Formula; Space group; measured; Method; Calculated band gap [eV]
Rb2LiCuCl6; Fm-3m; -; r2SCAN; 0.40
Sb2SeS2; Cm; Sb2SeS2 (alloy, Pnma): band gap 1.42 eV (film, optical transmission); HSE06; 1.51
K2ZnO2; Ibam; -; HSE06; 3.81
strontium hexafluorogermanate (SrGeF6); Pna2_1; -; r2SCAN; 7.08
Zn2SiSe4; I-42m; -; HSE06; 3.04
RbXeF5; Cm; -; HSE06; 5.49
RaCd2As2; P63/mmc; -; HSE06; 0.32
Rb2Pt3Se4; Fmmm; -; HSEsol; 1.92
potassium metathioborate (KBS2); R-3c; -; r2SCAN; 3.06
In3GaP4; Pm; In0.75Ga0.25P (P63mc): band gap 1.6 eV (nanostructure, 10 K, photoluminescence assigned to band-to-band emission); HSE06; 1.45
lithium metaphosphate (LiPO3); Cc; -; DD-r²SCANH; 10.80
strontium metaborate (SrB2O4); Pbcn; -; GW (G0W0@r²SCAN); 8.24
Ba2Cu2MnO2Te2; I4/mmm; -; r2SCAN; 1.35
PbGaTaO6; P312; -; HSE06; 2.85
AsTeBr; P3m1; -; r²SCAN+rVV10; 1.12
Rb2PtS5; P2_1/m; -; HSE06; 1.47